DFT (r2SCAN) predicts that GdB2C [I41/amd] has a ΔH_f of -0.47 eV per atom.
DFT (r2SCAN) predicts that HKO₄S [P1] has a mean atomic volume of 13.7 Å3/atom. As measured, HKO4S (Pbca) has a volume of 13.96 Å³/atom (294 K, diffraction).